Computed values

When GeNi4Si3Ti4 (Pm) (+0.5% [100] uniaxial strain) is calculated with GGA-PBEsol, the unit cell dimension a is 6.149 angstrom, the b is 3.638 angstrom, the unit-cell edge length c is 6.981 angstrom, the volumetric mass density is 6.200 g cm⁻³, the average nearest-neighbor distance is 2.386 angstrom and the shortest Ti–neighbor distance in the first coordination shell is 2.563 angstrom.

Measurements on CuTlS2 (chalcopyrite, I-42d) find a density of 6.32 g/cm³. When CuTlS2 (P-4m2) is calculated with r²SCAN, the unit cell dimension a is 3.992 angstrom, the unit-cell edge length c is 5.598 angstrom, the volumetric mass density is 6.181 g cm⁻³ and the average nearest-neighbor distance is 2.376 angstrom.

We ran HSE06+D3 on C20H16Br2 (P-1) (-0.8% biaxial strain in the (001) plane) and found that its unit cell dimension a is 4.423 angstrom, its b is 7.418 angstrom, its unit-cell edge length c is 12.54 angstrom, its volumetric mass density is 1.726 g cm⁻³, its average nearest-neighbor distance is 1.180 angstrom and its shortest H–neighbor distance in the first coordination shell is 1.082 angstrom.

We ran r²SCAN on GePt4Si2SnSr2 (P-4m2) (under 4 GPa pressure) and found that its unit cell dimension a is 4.336 angstrom, its unit-cell edge length c is 10.19 angstrom, its volumetric mass density is 10.43 g cm⁻³, its average nearest-neighbor distance is 2.624 angstrom, its shortest Si–neighbor distance in the first coordination shell is 2.371 angstrom and its longest center-to-vertex distance in the Si coordination polyhedron is 2.471 angstrom.

In experiments on C2H4N4 (P21/c), a = 3.787, b = 12.409, c = 9.118 Å (single crystal, 200 K, single-crystal X-ray diffraction, on the paper's own axes). When C2H4N4 (P21/c) (at 0.5 GPa) is calculated with r2SCAN+D3(BJ), the unit cell dimension a is 3.590 angstrom, the b is 12.02 angstrom, the unit-cell edge length c is 9.151 angstrom, the volumetric mass density is 1.415 g cm⁻³, the average nearest-neighbor distance is 1.112 angstrom and the shortest H–neighbor distance in the first coordination shell is 1.026 angstrom.

Measurements on unstrained O8Sr3V2 (trigonal R-3m) find a = 5.622, c = 20.115 Å (300 K, powder XRD). When palmierite-type O8Sr3V2 (+1.5% [1-100] uniaxial strain) is calculated with r²SCAN, the unit cell dimension a is 5.676 angstrom, the unit-cell edge length c is 20.10 angstrom, the volumetric mass density is 4.420 g cm⁻³, the average nearest-neighbor distance is 1.888 angstrom, the shortest O–neighbor distance in the first coordination shell is 1.697 angstrom and the longest center-to-vertex distance in the O coordination polyhedron is 1.724 angstrom.

We ran HSE on As3Be4Cs (P4/mmm) (+1.5% [001] uniaxial strain) and found that its unit cell dimension a is 3.786 angstrom, its unit-cell edge length c is 10.56 angstrom, its volumetric mass density is 4.320 g cm⁻³, its average nearest-neighbor distance is 2.455 angstrom, its shortest Be–neighbor distance in the first coordination shell is 2.253 angstrom and its longest center-to-vertex distance in the Be coordination polyhedron is 2.940 angstrom.

As measured, unstrained H3Np (P-3c1) has a density of 9.64 g/cm³ (298 K). When H3Np (P-3m1) (biaxial ε∥ = +2.4%, (0001) plane) is calculated with GGA-PBEsol, the unit cell dimension a is 3.699 angstrom, the unit-cell edge length c is 6.451 angstrom, the volumetric mass density is 10.43 g cm⁻³, the average nearest-neighbor distance is 2.056 angstrom, the shortest H–neighbor distance in the first coordination shell is 1.968 angstrom and the longest center-to-vertex distance in the H coordination polyhedron is 2.479 angstrom.

In experiments on C34H44 (P-1), a = 5.392, b = 8.66, c = 15.19 Å (single crystal, 223.2 K, single-crystal X-ray diffraction, on the paper's own axes). When C34H44 (P-1) (under 1.5 GPa pressure) is calculated with HSE06+D3, the unit cell dimension a is 5.183 angstrom, the b is 8.169 angstrom, the unit-cell edge length c is 14.44 angstrom, the volumetric mass density is 1.284 g cm⁻³, the average nearest-neighbor distance is 1.127 angstrom and the shortest H–neighbor distance in the first coordination shell is 1.078 angstrom.

We ran r²SCAN on Ge7Si (P-4m2) (-0.8% biaxial strain in the (001) plane) and found that its unit cell dimension a is 3.962 angstrom, its unit-cell edge length c is 11.31 angstrom, its volumetric mass density is 5.020 g cm⁻³, its average nearest-neighbor distance is 2.428 angstrom, its shortest Si–neighbor distance in the first coordination shell is 2.407 angstrom and its longest center-to-vertex distance in the Si coordination polyhedron is 2.407 angstrom.

We ran r²SCAN on IrTa2 (I4/mmm) (+2% [001] uniaxial strain) and found that its unit cell dimension a is 2.867 angstrom, its unit-cell edge length c is 12.35 angstrom, its volumetric mass density is 18.12 g cm⁻³, its average nearest-neighbor distance is 2.798 angstrom, its shortest Ir–neighbor distance in the first coordination shell is 2.798 angstrom and its longest center-to-vertex distance in the Ir coordination polyhedron is 2.867 angstrom.

When AlAsIn4P3Sb (P1) is calculated with HSE, the unit cell dimension a is 4.213 angstrom, the b is 5.984 angstrom, the unit-cell edge length c is 11.19 angstrom, the volumetric mass density is 4.827 g cm⁻³ and the average nearest-neighbor distance is 2.531 angstrom.

We ran r²SCAN on NaO5PZr (C2/c) and found that its unit cell dimension a is 6.936 angstrom, its b is 8.739 angstrom, its unit-cell edge length c is 7.464 angstrom, its volumetric mass density is 3.653 g cm⁻³, its average nearest-neighbor distance is 1.736 angstrom and its β (conventional cell) is 115.2 °.

We ran r²SCAN on In2STe (Ima2) (biaxial ε∥ = +2.4%, (001) plane) and found that its unit cell dimension a is 7.015 angstrom, its b is 8.580 angstrom, its unit-cell edge length c is 8.180 angstrom, its volumetric mass density is 5.252 g cm⁻³, its average nearest-neighbor distance is 2.808 angstrom and its shortest In–neighbor distance in the first coordination shell is 2.514 angstrom.

When B2Ba2CaSe6 (C2/m) is calculated with HSE, the unit cell dimension a is 12.03 angstrom, the b is 6.884 angstrom, the unit-cell edge length c is 8.416 angstrom, the volumetric mass density is 4.401 g cm⁻³, the average nearest-neighbor distance is 2.293 angstrom and the β (conventional cell) is 118.7 °.

When Cl5K2MoO (I4mm) is calculated with r²SCAN, the unit cell dimension a is 7.013 angstrom, the unit-cell edge length c is 9.382 angstrom, the volumetric mass density is 2.644 g cm⁻³, the average nearest-neighbor distance is 2.478 angstrom, the shortest Cl–neighbor distance in the first coordination shell is 2.404 angstrom and the longest center-to-vertex distance in the Cl coordination polyhedron is 2.517 angstrom.